DFT results

[r2SCAN] O4SiSn [#30]: atomic volume = 9.8 Å3/atom
[LDA] Bi4InLiSb4Te14 [#10]: atomic volume = 30.8 Å3/atom
[PET-OMAD-S (machine-learned potential)] Ca2Si2As3Br3 [Cm]: atomic volume = 26.8 Å3/atom
[PBE] Ge3Sn [#156]: atomic volume = 26.9 Å3/atom
[MACE-MPA-0 (machine-learned potential)] Li2H2SO5 [P21]: atomic volume = 11.1 Å3/atom [lab value: volume 10.33 Å³/atom (diffraction)]
[PBEsol] AlAsInSb [#156]: atomic volume = 28.6 Å3/atom
[PBE] Ca2Pb3Sb3 [#115]: atomic volume = 29.4 Å3/atom
[PBE] WTiO4 [P-421m]: atomic volume = 11.1 Å3/atom
[PBE+D3(BJ)] Ba2Cl3F [Pmc21]: atomic volume = 26.8 Å3/atom
[LDA] rock-salt TiC [Fm-3m]: atomic volume = 9.6 Å3/atom [lab value: volume 10.13 Å³/atom (diffraction)]
[PET-OMAD-S+D3(BJ) (machine-learned potential)] Sn3GeS8 [P2/m]: atomic volume = 20.3 Å3/atom
[PET-OMat-S+D3(BJ) (machine-learned potential)] Bi4GeSnTe8 [#8]: atomic volume = 32.5 Å3/atom
[PBEsol] Al4InP5 [#160]: atomic volume = 21.4 Å3/atom
[MACE-MPA-0 (machine-learned potential)] CuMgS2 [#12]: atomic volume = 17.9 Å3/atom
[PBEsol] CuPt-ordered InGaAs2 [R3m]: atomic volume = 25.4 Å3/atom
[PBE+D3(BJ)] GeSe6Sn2 [#148]: atomic volume = 24.3 Å3/atom
[PBE+D3(BJ)] GeO4Si [#4]: atomic volume = 14.2 Å3/atom
[PBEsol] BiFeV [#216]: atomic volume = 16.7 Å3/atom
[PET-OMAD-S (machine-learned potential)] bismuth antimonide (BiSb) [#160]: atomic volume = 32.3 Å3/atom
[MACE-MPA-0+D3(BJ) (machine-learned potential)] Ga4InN5 [#12]: atomic volume = 10.1 Å3/atom
[PET-OMat-S (machine-learned potential)] delafossite CuLaO2 [#166]: atomic volume = 18.3 Å3/atom [lab value: volume 18.10 Å³/atom (diffraction)]
[r2SCAN] stannic sulfide (SnS2) [#227]: atomic volume = 23.7 Å3/atom
[PET-OMat-S (machine-learned potential)] magnesium diboride (MgB2) [#65]: atomic volume = 9.6 Å3/atom [lab value: MgB2 (P6/mmm): volume 9.68 Å³/atom (diffraction)]
[SevenNet-l3i5 (machine-learned potential)] pyrite-type platinum diantimonide: atomic volume = 23.4 Å3/atom [lab value: volume 22.28 Å³/atom (diffraction)]